DFT results

Compound	Space group	Case	measured	Method	Result
Zn4CrON4	I-4	Li on Zn's site	-	the study of a defect (r2SCAN+rVV10, against HSE06's band edges, with one trapped carrier's self-interaction removed)	E_f(defect) at EF = (EV + EC)/2 for the most favorable chemical potentials 1.64 eV
CdSn2F9	P-1	-	-	HSEsol	calculated Eg^dir 4.04 eV; calculated band gap with SOC 4.02 eV; ρ 4.25 g/cc; ΔE vs. competing phases 5 meV atom⁻¹
La2O2Te	I4/mmm	-	volume 22.13 Å³/atom (diffraction)	HSEsol	volume 22 Å3/atom
Cu2Ti5O11	C2/m	-	-	r2SCAN+U	calculated bandgap energy 1.1 eV
Sr3Ag2S4	P63mc	-	-	HSE	calculated bandgap energy 2.7 eV
AlZr3Ge2Te3	P3m1	-	-	r2SCAN+rVV10	net magnetic moment μ 0.0 μB per atom
TlBiS2	R-3m	-	-	GLLB-SC	calculated GLLB-SC direct–fundamental gap difference 0.00 eV
CuMg3AlTe5	P3m1	no spin	-	r2SCAN+rVV10	volume 27 Å3/atom
La2ReO5	I4/m	-	-	r2SCAN+rVV10	E_f -3.1 eV/atom
Cu3Ti2Ta2O12	Pn-3	-	-	r2SCAN+U	net magnetic moment μ 0.0 μB per atom
MoO3	R3c	-	-	G0W0 from r2SCAN (with r2SCAN's spin-orbit coupling added)	smallest direct bandgap in single-shot GW (G₀W₀) with spin–orbit effects 4.00 eV; smallest vertical gap minus band gap by single-shot GW including spin-orbit effects 0.13 eV
Hf2W3Al	P63/mmc	-	-	r²SCAN	bulk elastic modulus 198 GPa
Zr24Ti8InPb18C16As	P3m1	-	-	r²SCAN	net magnetic moment μ 0.0 μB per atom
rock-salt ZrC	Fm-3m	-	-	r2SCAN+rVV10	net magnetic moment μ 0.0 μB per atom
Hf2Pt2AlSb	P-4m2	-	-	r²SCAN	elastic shear modulus 73 GPa; Young modulus 189 GPa
Mg2FeTi3N6	P21/m	-	-	r²SCAN	calculated bandgap energy 0.0 eV